orthorhombic Si₄VW [Cmmm], (0 1 0) surface plane, film thickness 11.7 Å by LDA → DOS within ~0.2 eV of EF 0.589 states/eV per atom
tetragonal HfN₂Ti [P4/mmm] by PBEsol → DOS within ~0.4 eV of EF 0.396 states/eV per atom
rhombohedral cesium hexafluoroarsenate (CsAsF₆) [R3̄] by HSE06@PBE → calculated band gap Eg 8.22 eV
VOBr [Pmmn] by PBE+D3(BJ) → lattice parameter a 3.413 Å, b 3.767 Å, length of lattice vector c 8.264 Å, density 4.590 g cm⁻³, mean distance to the closest neighbouring atom 2.134 Å, average interlayer distance d 8.264 Å [experimental value: a = 3.38, b = 3.775, c = 8.425 Å (diffraction, on the paper's own axes), density 4.53 g/cm³ (X-ray density)]
orthorhombic Fe₂NiW₂ [Cmmm] by PBE → calculated band gap Eg 0.00 eV
orthorhombic antimony telluride (Sb₂Te₃) [Immm], (1 0 0) surface plane, film thickness 6.5 Å by PBEsol → surface energy 0.28 J/m²
zinc-blende aluminum phosphide [F4̄3m] by PBE → formation energy from the elements -0.64 eV per atom [experimental value: formation enthalpy -164.4 kJ/mol (zincblende, 298.15 K)]
TiV3Al2C2 [P3m1], Ge substituting for Al (next to 6 Al and 6 V), 1 in 8 by r2SCAN → DOS within ~0.4 eV of EF 0.511 states/eV per atom
orthorhombic O₄SiSn [Cmmm], neutral V_Si defect, +1.5% equibiaxial strain parallel to (001) ({001} of the underlying tetragonal lattice), 24-atom simulation cell, pure elements as reservoirs by PBEsol → formation energy E_f 13.52 eV
MoReS2Te2 [Imm2], Nb substituting for Mo, 1 in 4 by PBE → DOS within ~0.4 eV of EF 0.471 states/eV per atom
Ag [Fm-3m], (111) surface, 7.2 Å film by EAM (force field) → surface energy 0.90 J/m² [experimental value: Ag (Fm-3m): mean surface energy 1.14 J/m²]
rhombohedral MgSe₂Zn [R3m], (112̄0) surface plane, film thickness 8.2 Å by HSE06@PBE → calculated smallest valence-to-conduction band gap at the same k-point 3.246 eV
monoclinic N₅Sc₃Y₂ [C2/m], (1 0 0) surface plane, film thickness 14.3 Å by PET-MAD-S 1.6 (machine-learned potential) → surface energy 3.16 J/m²
monoclinic Nb₂W₅ [C2/m], (0 0 1) surface plane, film thickness 5.2 Å by PBE → DOS within ~0.2 eV of EF 1.067 states/eV per atom
orthorhombic AlAs₃Ga₃Sb [Pmm2] by PBEsol → average electron effective mass 0.04 mₑ
rhombohedral GaP₆Sb [R3m], (112̄0) surface plane, film thickness 7.3 Å by PBEsol → electron affinity χ 4.52 eV
hcp cobalt [P6₃/mmc], (0001) surface plane, film thickness 15.9 Å by PET-OMat-S (machine-learned potential) → surface energy 2.11 J/m² [experimental value: Co (β (HCP), P63/mmc): mean surface energy 2.1 J/m²]
α-MnTe [P63/mmc], neutral Te interstitial, 36-atom cell by PBE → DOS within ~0.4 eV of EF 0.393 states/eV per atom, electron spin polarization in an energy window around EF -2.21 %, cell spin magnetic moment 0.226 μB, maximum site-projected spin moment 3.977 μB
monoclinic Ge₆PbSi₄Sn [Pm] by PET-OMAD-S (machine-learned potential) → K0 63 GPa
IrO₄Ti, (100) thin film, thickness ≈ 10 Å, indexed as {110} in the underlying tetragonal cell, S substituted for the outermost O by PBEsol → mean distance to the closest neighbouring atom 1.997 Å, separation of the outermost nuclei along the surface normal 10.07 Å, nearest-neighbour distance from a substitution site to the rest of the slab 2.387 Å
chalcopyrite zinc germanium phosphide by PBE → calculated band gap Eg 1.14 eV [experimental value: band gap 2.05 eV (experimental pseudodirect gap quoted from Landolt-Börnstein)]
Heusler Fe₂SnTi [Fm3̄m], Sb_Sn defect, 1 out of 8 by r2SCAN (remark: doubtful) → electron spin polarization in an energy window around EF -42.23 %
Mg3Se2Te [P-3m1] by mBJ → calculated maximum bandgap in the neighbourhood of the Fermi energy 1.253 eV, calculated E_LUMO − E_HOMO 1.253 eV
orthorhombic MoSe₄W [Pmmn], two-dimensional structure, 1L by BLYP → electron affinity χ 3.44 eV
tetragonal Al₂CuRu [P4/mmm], (1 1 0) surface plane, film thickness 6.4 Å by LDA (remark: doubtful: it includes the strain energy of another functional's geometry) → surface energy 2.14 J/m²
B2 AlRu [Pm3̄m] by PBE → V/N 13.6 Å³/atom [experimental value: volume 13.39 Å³/atom (diffraction)]
monoclinic Al₈S₃Se₃Te₂ [Cm] by HSE06@PBE → calculated smallest valence-to-conduction band gap at the same k-point 1.921 eV
VSe2 [P-3m1] by LDA (VWN) (remark: not the ground state) → DOS within ~0.2 eV of EF 0.795 states/eV per atom, mean Fermi velocity ⟨vF⟩ 3.084 10⁵ m/s, maximum site-projected spin moment 0.000 μB
orthorhombic CoGeNiSi [Pmc2₁], (0 1 0) surface plane, film thickness 11.8 Å by MACE-MPA-0 (machine-learned potential) → surface energy 1.97 J/m²
TiHfCN [R3m], neutral O interstitial, 28-atom cell, from the pure elements by MS2 (remark: doubtful: it includes the strain energy of another functional's geometry) → formation energy E_f 0.40 eV
Ga2PAs [Pmn21] by HSE06@PBE → calculated smallest valence-to-conduction band gap at the same k-point 1.985 eV [experimental value: GaP0.5As0.5 (alloy, F-43m): smallest direct gap 2.04 eV (polycrystal, 1e+17 carriers per cm³, 300 K, electroreflectance)]
full-Heusler Co₂GaMn, (1 1 0) surface plane, film thickness 8.0 Å by r2SCAN (remark: doubtful) → WF 4.72 eV